SrNbNO2 [I4cm] (-0.5% uniaxial strain along [110]) was studied in DFT-HSE06, where its lattice parameter a equals 5.548 Å, its length of lattice vector c equals 8.669 Å, its theoretical density equals 5.639 g/cc, its average nearest-neighbor distance equals 2.035 Å, its smallest first-neighbour distance of niobium equals 1.805 Å and its d$_{max}$ from Nb to its first coordination shell equals 2.021 Å.

Within DFT-r2SCAN, GeSi7 [P-4m2] is found to have a lattice parameter a of 3.864 Å, a length of lattice vector c of 10.93 Å, a theoretical density of 2.739 g/cc and an average nearest-neighbor distance of 2.362 Å.

KAsF$_{4}$ [C2, no. 5] (-0.75% biaxial strain parallel to (001)) was studied in DFT-r2SCAN (remark: doubtful: two programs disagree under PBEsol), where its lattice parameter a equals 7.777 Å and its smallest first-neighbour distance of arsenic equals 1.762 Å.

Within DFT-PBEsol, K$_{2}$NaNbSe$_{4}$ [I$\bar{4}$2m, no. 121] is found to have a lattice parameter a of 7.968 Å, a length of lattice vector c of 7.275 Å, a theoretical density of 3.667 g/cc and an average nearest-neighbor distance of 2.694 Å.

Within DFT-r2SCAN, LaPtPdIn [R3m, no. 160] is found to have a lattice parameter a of 4.644 Å, a length of lattice vector c of 14.35 Å, a theoretical density of 10.32 g/cc and an average nearest-neighbor distance of 2.828 Å.

Within DFT-r2SCAN, Sr$_{4}$SbAs [Cmcm, no. 63] is found to have a lattice parameter a of 6.992 Å, a cell parameter along the b axis of 17.34 Å, a length of lattice vector c of 7.014 Å, a theoretical density of 4.274 g/cc and an average nearest-neighbor distance of 3.273 Å.

GaAl$_{4}$N$_{5}$ [Imm2, no. 44] (uniaxial strain ε = -0.5% along [100]) was studied in DFT-r2SCAN, where its lattice parameter a equals 3.092 Å, its cell parameter along the b axis equals 15.53 Å, its length of lattice vector c equals 4.405 Å, its theoretical density equals 3.888 g/cc, its average nearest-neighbor distance equals 1.892 Å and its smallest first-neighbour distance of gallium equals 1.941 Å.

WMoRuNi [P$\bar{1}$, no. 2] was studied in DFT-r2SCAN, where its lattice parameter a equals 3.801 Å, its cell parameter along the b axis equals 3.803 Å, its length of lattice vector c equals 3.818 Å, its theoretical density equals 13.22 g/cc, its average nearest-neighbor distance equals 2.688 Å and its mean interatomic distance between molybdenum and its 12 nearest neighbouring atoms equals 2.692 Å.

Within DFT-r2SCAN, KMgCuS$_{2}$ [P2/c, no. 13] (1.5 GPa) is found to have a lattice parameter a of 7.110 Å, a cell parameter along the b axis of 5.384 Å, a length of lattice vector c of 6.168 Å, a theoretical density of 2.856 g/cc, an average nearest-neighbor distance of 2.418 Å and a smallest first-neighbour distance of magnesium of 2.456 Å.

Within r²SCAN+D3(BJ), In$_{3}$Te$_{4}$ [R$\bar{3}$m, no. 166] (uniaxial strain ε = -0.75% along [1$\bar{1}$00]) is found to have a lattice parameter a of 4.248 Å, a length of lattice vector c of 41.39 Å, a theoretical density of 6.552 g/cc, an average nearest-neighbor distance of 2.924 Å, a smallest first-neighbour distance of indium of 2.857 Å and a d$_{max}$ from In to its first coordination shell of 3.222 Å. Experiment gives unstrained In3Te4 (hR7, R-3m) a = 4.27, c = 40.9 Å.

Ba$_{2}$TaS$_{2}$Se$_{2}$ [I4/mmm, no. 139] was studied in DFT-r2SCAN, where its lattice parameter a equals 4.818 Å, its length of lattice vector c equals 16.46 Å, its theoretical density equals 5.891 g/cc and its average nearest-neighbor distance equals 2.727 Å.

Within DFT-HSE06, NaAg$_{2}$AuS$_{2}$ [C2/m, no. 12] is found to have a lattice parameter a of 11.37 Å, a cell parameter along the b axis of 5.495 Å, a length of lattice vector c of 5.450 Å, a theoretical density of 4.902 g/cc, an average nearest-neighbor distance of 2.506 Å and a mean interatomic distance between sodium and its 18 nearest neighbouring atoms of 3.932 Å.

BaHfSb$_{2}$O$_{8}$ [C2/m, no. 12] was studied in DFT-r2SCAN (remark: doubtful: two programs disagree under PBEsol), where its lattice parameter a equals 8.667 Å.

Within DFT-r2SCAN, CaRhNi [Imma] is found to have a lattice parameter a of 5.046 Å, a cell parameter along the b axis of 5.328 Å, a length of lattice vector c of 7.250 Å, a theoretical density of 6.873 g/cc and an average nearest-neighbor distance of 2.697 Å.

α-PbO was studied in r²SCAN+rVV10, where its lattice parameter a equals 3.979 Å, its length of lattice vector c equals 5.011 Å, its theoretical density equals 9.345 g/cc, its average nearest-neighbor distance equals 2.315 Å and its mean interatomic distance between lead and its 4 nearest neighbouring atoms equals 2.315 Å. Experiment gives it a = 3.975, c = 5.023 Å (red, tetragonal, 300 K) and a density of 9.36 g/cm³ (red, 298 K).

Within DFT-HSE06, SiSn [P6$_{3}$mc, no. 186] is found to have a lattice parameter a of 4.246 Å, a length of lattice vector c of 20.82 Å, a theoretical density of 4.499 g/cc, an average nearest-neighbor distance of 2.598 Å, a smallest first-neighbour distance of tin of 2.597 Å and a d$_{max}$ from Sn to its first coordination shell of 2.614 Å.

Within DFT-PBEsol, MnVCo$_{6}$Ga$_{4}$ [C2/m, no. 12] is found to have a lattice parameter a of 8.030 Å, a cell parameter along the b axis of 5.698 Å, a length of lattice vector c of 6.325 Å, a theoretical density of 8.946 g/cc, an average nearest-neighbor distance of 2.423 Å and a conventional unit cell angle β of 108.7 deg.

Within DFT-r2SCAN, La$_{2}$ZrScGe$_{2}$ [Immm, no. 71] (4 GPa) is found to have a lattice parameter a of 4.256 Å, a cell parameter along the b axis of 4.277 Å, a length of lattice vector c of 16.05 Å, a theoretical density of 6.356 g/cc, an average nearest-neighbor distance of 2.965 Å and a smallest first-neighbour distance of germanium of 2.862 Å.

TaPd$_{5}$ [Cmmm, no. 65] was studied in DFT-r2SCAN, where its lattice parameter a equals 3.952 Å, its cell parameter along the b axis equals 11.62 Å, its length of lattice vector c equals 3.962 Å, its theoretical density equals 13.01 g/cc, its average nearest-neighbor distance equals 2.721 Å and its smallest first-neighbour distance of tantalum equals 2.708 Å.

Within DFT-r2SCAN, MgZnO2 [P-4m2] (at 4.5 GPa) is found to have a lattice parameter a of 3.209 Å, a length of lattice vector c of 4.451 Å, a theoretical density of 4.408 g/cc, an average nearest-neighbor distance of 1.947 Å, a smallest first-neighbour distance of zinc of 1.964 Å and a d$_{max}$ from Zn to its first coordination shell of 1.964 Å.

BeZn3S2Se2 [Cmm2] (+1% biaxial strain in the (001) plane) was studied in DFT-r2SCAN, where its lattice parameter a equals 7.692 Å, its cell parameter along the b axis equals 7.736 Å, its length of lattice vector c equals 5.338 Å, its theoretical density equals 4.467 g/cc, its average nearest-neighbor distance equals 2.262 Å and its smallest first-neighbour distance of beryllium equals 2.164 Å.

cubic CaGeO$_{3}$ perovskite was studied in DFT-r2SCAN, where its lattice parameter a equals 3.733 Å, its theoretical density equals 5.131 g/cc, its average nearest-neighbor distance equals 2.021 Å and its mean interatomic distance between germanium and its 6 nearest neighbouring atoms equals 1.866 Å. As measured, CaGeO3 (perovskite, Pnma) has a density of 5.17 g/cm³.

SiP [R-3m] (+2% biaxial strain in the (0001) plane) was studied in r²SCAN+D3(BJ), where its lattice parameter a equals 3.587 Å, its length of lattice vector c equals 22.40 Å, its theoretical density equals 2.358 g/cc, its average nearest-neighbor distance equals 2.279 Å, its smallest first-neighbour distance of phosphorus equals 2.279 Å and its d$_{max}$ from P to its first coordination shell equals 2.279 Å. When unstrained SiP (Cmc21) is measured, the density is 2.4 g/cm³ (powder).

Within DFT-r2SCAN, 211 MAX phase V$_{2}$AlC is found to have a lattice parameter a of 2.886 Å, a length of lattice vector c of 13.12 Å, a theoretical density of 4.945 g/cc, an average nearest-neighbor distance of 2.188 Å, a smallest first-neighbour distance of aluminum of 2.726 Å and a d$_{max}$ from Al to its first coordination shell of 2.886 Å. Experiment gives V2AlC (P63/mmc) a = 2.911, c = 13.101 Å (single crystal, single-crystal X-ray diffraction) and a density of 4.81 g/cm³ (polycrystal).

Within DFT-PBEsol, CoCu$_{2}$In$_{2}$ [P3m1, no. 156] (8 GPa) is found to have a lattice parameter a of 4.053 Å, a length of lattice vector c of 5.242 Å, a theoretical density of 9.255 g/cc, an average nearest-neighbor distance of 2.472 Å, a smallest first-neighbour distance of indium of 2.501 Å and a d$_{max}$ from In to its first coordination shell of 2.998 Å.

CaMg$_{2}$Au$_{3}$ [P4/mmm, no. 123] was studied in DFT-r2SCAN, where its lattice parameter a equals 3.381 Å, its length of lattice vector c equals 10.22 Å, its theoretical density equals 9.664 g/cc and its average nearest-neighbor distance equals 2.881 Å.

Cd$_{4}$SSe$_{3}$ [Pmn2$_{1}$, no. 31] was studied in DFT-HSE06, where its lattice parameter a equals 8.604 Å, its cell parameter along the b axis equals 7.452 Å, its length of lattice vector c equals 7.009 Å, its theoretical density equals 5.311 g/cc, its average nearest-neighbor distance equals 2.592 Å and its mean interatomic distance between selenium and its 4 nearest neighbouring atoms equals 2.659 Å.

AlB2 [P6/mmm] was studied in DFT-r2SCAN, where its lattice parameter a equals 2.994 Å, its length of lattice vector c equals 3.268 Å, its theoretical density equals 3.182 g/cc, its average nearest-neighbor distance equals 1.945 Å and its mean interatomic distance between aluminum and its 12 nearest neighbouring atoms equals 2.378 Å. Experiment gives it a = 3.009, c = 3.262 Å (AlB2 type) and a density of 3.19 g/cm³ (hexagonal, X-ray).

Within DFT-PBEsol, CsNdO$_{2}$ [R$\bar{3}$m, no. 166] (4 GPa) is found to have a lattice parameter a of 3.561 Å, a length of lattice vector c of 19.95 Å, a theoretical density of 7.027 g/cc and an average nearest-neighbor distance of 2.513 Å. Measurements on CsNdO2 (β-RbScO2 type, P-6m2) at ambient pressure find a density of 6.28 g/cm³ (powder).

Zr$_{3}$Ti$_{3}$Te$_{4}$ [Amm2, no. 38] (uniaxial strain ε = +1% along [100]) was studied in r²SCAN+D3(BJ), where its lattice parameter a equals 5.157 Å, its cell parameter along the b axis equals 5.097 Å, its length of lattice vector c equals 18.09 Å, its theoretical density equals 6.478 g/cc, its average nearest-neighbor distance equals 2.859 Å and its smallest first-neighbour distance of titanium equals 2.826 Å.

Within DFT-r2SCAN, GaAlAs$_{2}$ [P3m1, no. 156] (+0.5% biaxial strain parallel to (0001)) is found to have a lattice parameter a of 4.020 Å, a length of lattice vector c of 6.577 Å, a theoretical density of 4.449 g/cc, an average nearest-neighbor distance of 2.461 Å, a smallest first-neighbour distance of gallium of 2.464 Å and a d$_{max}$ from Ga to its first coordination shell of 2.466 Å.

Within DFT-PBEsol, InAl$_{2}$P$_{3}$ [Imm2, no. 44] (-1.2% biaxial strain parallel to (001)) is found to have a lattice parameter a of 3.908 Å, a cell parameter along the b axis of 11.72 Å, a length of lattice vector c of 5.668 Å, a theoretical density of 3.348 g/cc, an average nearest-neighbor distance of 2.379 Å and a smallest first-neighbour distance of indium of 2.512 Å.